## GeNi₂Si (P2₁/m), (010) surface plane, slab thickness = 6.8 Å
r²SCAN results
electronic density of states near the Fermi level (within about 0.2 eV): 0.415 states/eV per atom

## gallium aluminum arsenide (Ga₅AlAs₆) (P3m1), neutral vacant Ga site (site 1 of 5), 48-atom supercell, referenced to the pure elements
LDA results
remark: doubtful: it includes the strain energy of another functional's geometry
formation enthalpy: 3.39 eV

## vanadium nitride (VN) (F-43m), (110) surface plane, slab thickness = 10.8 Å
PBE results
electronic density of states near the Fermi level (within about 0.2 eV): 0.837 states/eV per atom

## GeSi₂Sn (Cm)
PBE results
remark: doubtful: it includes the strain energy of another functional's geometry
formation enthalpy: 0.12 eV atom⁻¹

## α-NiS (P6₃/mmc), (10-10) surface plane, slab thickness = 12.0 Å
SevenNet-0 (machine-learned potential) results
surface energy per unit area: 0.14 J/m²

## WN (P63mc), neutral C interstitial, 36-atom cell, W-rich
PBEsol results
formation enthalpy: 1.43 eV

## MoS₃TeTi (P3m1)
PBE+D3(BJ) results
lattice parameter a: 3.252 Å
length of lattice vector c: 12.59 Å

## Cs2O (R-3m)
PBEsol results
theoretical lowest direct band-gap energy E_dir: 1.013 eV
measured: smallest direct gap = 2.2 eV (powder, 4.2 K, optical absorption)